We ran DFT-r2SCAN on ZrZnGa2 (P4/mmm) and found that its volume is 17 Å³/atom.
We ran HSEsol on InGa2Al3Sb6 (P3m1) (at 2 GPa) and found that its volume is 28 Å³/atom.
We ran DFT-r2SCAN on Sr4SSe3 (Pmmm) and found that its volume is 30 Å³/atom.
When Zr3Mg2 (R-3m) is calculated with EAM (force field), the volume is 22 Å³/atom.
When cubic BaZrO3 (Pm-3m) is calculated with DFT-PBEsol, the volume is 15 Å³/atom. As measured, BaZrO3 (Pm-3m) has a volume of 14.73 Å³/atom (diffraction).
When orthorhombic Ti3SnO8 (C222) is calculated with GFN1-xTB (tight binding), the volume is 10 Å³/atom.
When monoclinic CaCdAg4S4 (C2/m) is calculated with MS-B86bl, the volume is 21 Å³/atom.
When MgGa4O7 (C2/c) is calculated with DFT-PBEsol, the volume is 12 Å³/atom.
We ran DFT (LDA) on TaAu5 (C2/m) (at 9 GPa) and found that its volume is 16 Å³/atom.
When tetragonal Ti2TaIr (P4_2/mmc) is calculated with DFT (LDA), the volume is 15 Å³/atom.
When monoclinic K2SnBr4 (C2/m) is calculated with DFT-PBEsol, the volume is 34 Å³/atom.
When rhombohedral Sc4S (R-3m) (at 0.5 GPa) is calculated with MACE-MPA-0 (machine-learned potential), the volume is 22 Å³/atom.